DFT results

Compound & Space group & System & Functional & Result \\
\hline
barium tetragermanate-type BaSi₄O₉ & P321, trigonal & - & PBEsol ΔSCF, scaled to measurement & estimated lowest 4f→5d absorption energy of Ce³⁺ 4.06 eV \\
TiAs2O7 & C2/c & - & DFT (r2SCAN) & bulk modulus 92 GPa \\
AgCd₂InS₄ & I4̄2m, tetragonal & - & DFT (r2SCAN) & theoretical VBM–CBM gap 1.1 eV \\
La28Pd11As & Cm & - & DFT (r2SCAN) & density 6.89 g/cm^3; formation energy ΔE_cp relative to the most competing phases 8 meV per atom; cohesion energy 4.52 eV atom⁻¹; N(E_F) 1.03 per eV per atom \\
Ca₂Rh₁₂Sn₇ & P6̄, hexagonal & - & DFT (r2SCAN) & theoretical VBM–CBM gap 0.0 eV \\
Sr₂GeS₄ & Ama2, orthorhombic & - & hybrid DFT (HSE06) & theoretical smallest direct gap 3.77 eV; theoretical E_g^SOC 3.77 eV \\
Li₄Sr₃Si₂N₆ & C2/m, monoclinic & Li-site vacancy (VLi) & r²SCAN+rVV10, against HSE06's band edges & acceptor CTL w.r.t. VBM 0.30 eV; depth of the defect's deepest level from the nearer band edge 0.30 eV \\
Nb₃V(010) surface & Cmcm, orthorhombic & - & DFT (r2SCAN) & work function φ 4.5 eV \\